First-principles data

Formula & Symmetry & Case & Method & Remark & Result & experiment \\
\hline
Cr$_2$Ni$_2$AgAu$_3$ intermetallic & Fmmm, No. 69 & - & DFT-PBEsol & - & longitudinal wave speed c$_L$ in a polycrystal 4.275 km/s; speed of sound (shear waves, polycrystal) 2.063 km/s; θ$_D$ from elastic constants 283.0 K & - \\
VIr$_2$NbO$_8$ (vanadium iridium niobium oxide) & Cmm2, No. 35 & - & DFT (r2SCAN) & - & calculated density 8.409 g/cm³; nearest-neighbor distance averaged over all atoms 1.928 Å; lattice parameter a 6.607 Å; unit-cell parameter b 6.686 Å; c lattice constant 5.868 Å; ⟨d⟩ from the Ir site to its 6 NNs 2.027 Å & - \\
Ta$_2$RuCo$_3$Ni$_2$ intermetallic & Cmmm, No. 65 & - & hybrid DFT (HSE06) & - & calculated band gap 0.00 eV & - \\
HfPtAu$_7$ intermetallic & Imm2, No. 44 & - & DFT-PBEsol & without LO-TO splitting & maximum zone-center phonon frequency (no LO-TO splitting) 146 1/cm & - \\
Al$_2$SeSCl$_2$ & Pm, No. 6 & uniaxial [010] strain of -1.2% & r2SCAN+D3(BJ) & - & conduction-band effective mass 0.47 m₀ & - \\
Co$_7$Pt intermetallic & P-6m2, No. 187 & - & BEEF-vdW & doubtful: it includes the strain energy of another functional's geometry & enthalpy of formation -0.01 eV atom⁻¹ & - \\
In3AlAs2Sb2 & Amm2 & - & DFT (r2SCAN) & - & enthalpy of formation -0.32 eV atom⁻¹ & - \\
orthorhombic BaSi$_2$ & Pnma, No. 62 & +1.2% equibiaxial strain in (100) & r2SCANh & - & calculated E$_g$ (direct) 1.532 eV & BaSi2 (Pnma): smallest direct gap = 1.39 eV (film, 500 nm, 295 K, direct absorption edge from photocurrent spectrum) \\
RuCoCu2Al6 & P3m1 & - & DFT-PBEsol & - & elastic stiffness constant C$_{33}$ 287.7 GPa; elastic stiffness constant C$_{44}$ 76.66 GPa; ν$_H$ 0.254; longitudinal wave speed c$_L$ in a polycrystal 6.793 km/s; speed of sound (shear waves, polycrystal) 3.900 km/s; θ$_D$ from elastic constants 529.7 K & - \\
Ca$_2$ScNbO$_6$ (calcium scandium niobium oxide) & Fm-3m, No. 225 & - & DFT (r2SCAN) & - & conduction-band effective mass 0.61 m₀ & - \\
CsUAuTe$_3$ (cesium uranium gold telluride) & Cmcm, No. 63 & +2.4% equibiaxial strain in (010) & PBEsol+SOC & - & density of states N(E) averaged over approximately E$_F$ ± 0.4 eV 0.935 states/eV per atom; largest on-site spin moment 1.755 Bohr magnetons; largest single-atom μ$_{orb}$ (magnitude) 2.796 Bohr magnetons & - \\
rock-salt SnS & Fm-3m & - & MACE-MPA-0 (machine-learned potential) & - & cell volume per atom 25.1 Å^3/atom & volume = 24.39 Å³/atom (diffraction) \\
Na$_6$H$_2$ClF$_3$ & Cm, No. 8 & - & hybrid DFT (HSE06) & - & lattice parameter a 17.90 Å; unit-cell parameter b 3.461 Å; c lattice constant 6.035 Å; calculated density 2.189 g/cm³; nearest-neighbor distance averaged over all atoms 2.365 Å; angle β between the conventional lattice vectors a and c 109.4 deg & - \\
NbGeO$_4$ & I-4, No. 82 & at the lattice parameters of VGeO$_4$ & MACE-MPA-0 (machine-learned potential) & doubtful: it relaxed to a cell whose proportions differ from the given one's by over 8% & elastic stiffness constant C$_{11}$ 19.94 GPa; elastic stiffness constant C$_{12}$ 1.06 GPa; elastic stiffness constant C$_{13}$ 10.75 GPa; elastic stiffness constant C$_{33}$ 19.94 GPa; elastic stiffness constant C$_{44}$ -8.73 GPa & - \\
HfTa$_2$SiC$_4$ & P3m1, No. 156 & - & DFT-PBEsol & - & density of states N(E) averaged over approximately E$_F$ ± 0.2 eV 0.202 states/eV per atom & - \\
ordered Mo$_{0.5}$W$_{0.5}$Pt$_2$ & C2/m, No. 12 & biaxially strained by +1.6% in the (100) plane, cell otherwise fixed & DFT-PBEsol & - & density of states N(E) averaged over approximately E$_F$ ± 0.2 eV 0.590 states/eV per atom; strain energy 17.07 meV atom⁻¹; mean in-plane stress σ$_∥$ (positive = tensile) 10.98 GPa & - \\
InAl$_3$NAs$_3$ & Pmm2, No. 25 & - & DFT-PBEsol & - & K$_0$ 83 GPa & - \\
rock-salt BaO & Fm-3m & +1.5% shear strain between [001] and [110] & DFT (r2SCAN) & doubtful & directional harmonic mean hole mass ⟨1/m$_h$*⟩⁻¹ 1.014 m₀ & - \\
FePd2Ni & P2/m & - & DFT-PBEsol & - & cell volume per atom 13.1 Å^3/atom & - \\
GeSSe & I2$_1$2$_1$2$_1$, No. 24 & - & DFT (r2SCAN) & - & conduction-band effective mass 0.69 m₀ & - \\
CdCu2I4 & I-42m & - & GFN1-xTB (tight binding) & - & cell volume per atom 33.4 Å^3/atom & - \\
MgPd2Ag & Fm-3m & - & MS1 & - & enthalpy of formation -0.44 eV atom⁻¹ & - \\
Ti8CoZn3 & P4/mmm & - & DFT (r2SCAN) & - & lattice parameter a 3.000 Å; c lattice constant 20.90 Å; calculated density 5.632 g/cm³; nearest-neighbor distance averaged over all atoms 2.713 Å; distance from zinc to the closest atom in its first coordination shell 2.748 Å; largest Zn–ligand distance in the first coordination shell 3.000 Å & - \\
Ba$_2$AlNbO$_6$ (barium aluminum niobium oxide) & Fm-3m, No. 225 & biaxially strained by +2% in the (111) plane, cell otherwise fixed & LAK & doubtful: the result may have an error that comes from the set-up or the analysis & directional harmonic mean hole mass ⟨1/m$_h$*⟩⁻¹ 1.359 m₀ & - \\
TiCu$_2$ intermetallic & Cmcm, No. 63 & uniaxial [001] strain of -0.75% & SevenNet-0 (machine-learned potential) & - & strain energy 0.207 meV atom⁻¹; uniaxial stress σ (positive in tension) -0.665 GPa & - \\
Nb2Co2GaAs & I-42d & - & DFT (r2SCAN) & - & directional harmonic mean hole mass ⟨1/m$_h$*⟩⁻¹ 0.434 m₀ & - \\
BaHSeI & P6$_3$mc, No. 186 & - & DFT (r2SCAN) & - & directional harmonic mean hole mass ⟨1/m$_h$*⟩⁻¹ 1.897 m₀; Hill shear modulus 5.53 GPa; Hill-averaged Young's modulus 14.95 GPa; elastic stiffness constant C$_{11}$ 24.85 GPa; elastic stiffness constant C$_{12}$ 18.60 GPa & - \\
C$_{10}$H$_{12}$Br$_2$CuN$_4$O$_2$ & P-1, No. 2 & under 2 GPa & PET-OMat-S+D3(BJ) (machine-learned potential) & - & lowest zone-center optical phonon frequency (negative if imaginary) 48.65 1/cm & - \\
MnFe$_3$Co$_3$Pt intermetallic & P4mm, No. 99 & -2% equibiaxial strain in (001) & DFT-PBEsol & not the ground state & cell volume per atom 11.4 Å^3/atom & - \\
TiTaCo & Fmmm & +1.5% biaxial strain in the (010) plane & PET-MAD-S 1.6 (machine-learned potential) & - & cell volume per atom 15.1 Å^3/atom & - \\
ordered Zr$_{0.75}$Ti$_{0.25}$O$_2$ & P-43m, No. 215 & -2.4% equibiaxial strain in (001) & MN15-L & - & calculated band gap 4.49 eV & - \\
RhNiZnGa intermetallic & F-43m, No. 216 & +3.6% equibiaxial strain in (110) & OFR2 & - & cell volume per atom 12.9 Å^3/atom & - \\